Mg2PbTe6Zn3 [P3m1, no. 156] was studied in LDA, where its hole effective mass (harmonic mean over directions) equals 0.468 m_0.

BIn2N4Sc [Cm, no. 8] was studied in PBEsol, where its volumetric mass density equals 5.683 g/cm3, its average nearest-neighbor distance equals 1.836 Å, its lattice parameter along the a axis equals 11.81 Å, its unit-cell parameter b equals 3.303 Å, its lattice parameter c equals 5.669 Å and its β (conventional cell) equals 115.5 deg.

Within rev-vdW-DF2, Al2NCl [Pmn21] is found to have an E_f of -0.96 eV per atom.

Within AM05, Ge4NiPtRu2 [Pm, no. 6] (-1% uniaxial strain along [100]) is found to have a calculated E_gap of 0.00 eV.

Sr2LuCr3O8 [P4/mmm] was studied in PBE+U, where its lattice parameter along the a axis equals 3.889 Å and its lattice parameter c equals 11.63 Å.

C [R-3m, no. 166] (-2% biaxial strain in the (0001) plane) was studied in GFN1-xTB (tight binding), where its elastic strain energy equals 34.09 meV/atom and its mean biaxial stress (tension positive) equals -32.86 GPa.

BiLi2N4Ta [C2/m, no. 12] was studied in MACE-MPA-0 (machine-learned potential), where its volume equals 11.9 Å^3/atom.

Within vdW-DF-cx, Ge2Mn3Ru3 [Amm2, no. 38] is found to have a calculated E_gap of 0.00 eV.

Within LDA, AlInO3 [R3, no. 146] (+1.5% biaxial strain in the (0001) plane) is found to have an elastic strain energy of 6.798 meV/atom and a mean biaxial stress (tension positive) of 6.690 GPa.

S2W [P6_3/mmc, no. 194] (+1.5% biaxial strain in the (0001) plane) was studied in PW91, where its calculated direct gap E_g,dir equals 1.636 eV. In the lab, unstrained S2W (P63/mmc) shows a smallest direct gap of 1.97 eV (spectroscopic ellipsometry).

Within LDA, LaNaO6Sn2 [Fm-3m, no. 225] (at 10 GPa) is found to have a conduction-band effective mass of 0.27 m_0.

Nb2O10TaV [Amm2, no. 38] was studied in PBE (remark: doubtful: it includes the strain energy of another functional's geometry), where its E_f equals -2.54 eV per atom.